r2SCAN predicts that LaYbInH2 (#107) has a volume per atom of 20 Å³ per atom.

r2SCAN predicts that BaGaHfN3 (Cmcm) has a volume per atom of 15 Å³ per atom.

r2SCAN+rVV10 gives NaLi2Cu2S3 (#164) a volume per atom of 17 Å³ per atom.

r2SCAN predicts that ThPdAl (#189) has a volume per atom of 21 Å³ per atom.

r2SCAN gives Pt5InAs (#123) a volume per atom of 16 Å³ per atom.

vdW-DF-cx predicts that K2InBr3 (#71) has a volume per atom of 36 Å³ per atom.

r2SCAN predicts that KAcSn2O6 (R32) has a volume per atom of 14 Å³ per atom.

r2SCAN gives half-Heusler LiCdSb a volume per atom of 25 Å³ per atom.

r2SCAN+rVV10 predicts that Ca3Ru(CN)4 (#2) has a volume per atom of 15 Å³ per atom.

HSE06 predicts that YAgSe2 (#156) has a volume per atom of 27 Å³ per atom.

r2SCAN+rVV10 predicts that CsCu2InTe3 (#40) has a volume per atom of 31 Å³ per atom.

r2SCAN+rVV10 gives Nd4As5Te3 (#6) a volume per atom of 26 Å³ per atom.

r2SCAN+U gives Ruddlesden-Popper Ca4Mn3O10 a volume per atom of 11 Å³ per atom.

Measurements on K2Al2Sb2O7 (P-3m1) find a volume of 17.00 Å³/atom (293 K, diffraction). PBEsol predicts that K2Al2Sb2O7 (R-3m) has a volume per atom of 18 Å³ per atom.

r2SCAN gives Ba6Rh2As (#162) a volume per atom of 48 Å³ per atom.

r2SCAN gives Sr3Au2Te2 (R-3m) a volume per atom of 33 Å³ per atom.